Crystal  Space group  Case  experimental value  Method  Atomic volume [Å^3/atom]
arsenopyrite-type RuSbTe  -  -  -  r²SCAN+rVV10  22.1
YCo3Ni2  P6/mmm, no. 191  -  -  DFT-PBE  13.7
BiGaO3  P4mm, no. 99  non-spin-polarized  -  DFT-r2SCAN  12.8
Na4Zn3Ge2P3  P3m1, no. 156  -  -  r²SCAN+rVV10  20.7
Li2YAl  Cmcm, no. 63  -  -  DFT-PBE  20.6
TiRuAs  P31m, no. 157  -  -  r²SCAN+rVV10  14.8
MgCd2WO6  C2/m, no. 12  -  -  r²SCANh  11.4
Mn4Br7Cl3  Cm  -  -  r²SCAN+rVV10  25.7
Ho3Hg  Pmc21, no. 26  -  -  DFT-r2SCAN  28.1
UPS  P4/nmm, no. 129  -  volume = 19.34 Å³/atom (diffraction)  DFT (LDA)  17.4
potassium hexafluorophosphate (KPF6)  P63/m, no. 176  -  KPF6 (Pa-3): volume = 14.32 Å³/atom (diffraction)  DFT-r2SCAN  13.9
lithium niobite (LiNbO2)  R-3m, no. 166  -  LiNbO2 (P63/mmc): volume = 9.66 Å³/atom (diffraction)  DFT-r2SCAN  9.6